Calculated properties

Ti4C3 (R3m), -2% uniaxial strain along [0001]
functional: DFT-PBEsol
strain averaged over the two transverse directions: 0.341 %

TaZr₂SnSe₃S₅ (P3m1, trigonal)
functional: rVV10
D(E) averaged from about 0.4 eV below to about 0.4 eV above EF: 0.444 states/eV per atom

KAgBr₂ (P3̄m1, trigonal), -0.75% (0001) biaxial strain
functional: DFT-PBEsol
E(ε) − E(0): 0.489 meV/atom
average in-plane normal stress (+ tensile, − compressive): -0.345 GPa

ordered Sc₀.₅In₀.₅N (R3̄m, rhombohedral)
functional: PET-OMat-S+D3(BJ) (machine-learned potential)
remark: without LO-TO splitting
top zone-centre optical mode: 567 cm⁻¹

Cd4ZnSe2Te3 (Imm2)
functional: DFT-PBEsol
atomic volume: 30.5 Å^3/atom

Sb4S3Se3, sheet
functional: DFT-PBE
remark: doubtful
ionisation energy: 5.55 eV

VNbCSi (R3m, rhombohedral)
functional: MACE-MPA-0 (machine-learned potential)
remark: without LO-TO splitting
top zone-centre optical mode: 520 cm⁻¹

Rb₂PtS₂ (Immm, orthorhombic), +3% (001) biaxial strain
functional: DFT-PBE
unit-cell edge length a: 3.799 Å
unit cell dimension b: 7.597 Å
c-axis length: 9.881 Å
density: 5.009 g/cm^3
average distance from each atom to its closest neighbor: 2.818 Å
smallest first-neighbour distance of sulfur: 2.426 Å
measured: Rb2PtS2 (Immm): a = 3.64, b = 7.33, c = 9.87 Å (diffraction, on the paper's own axes)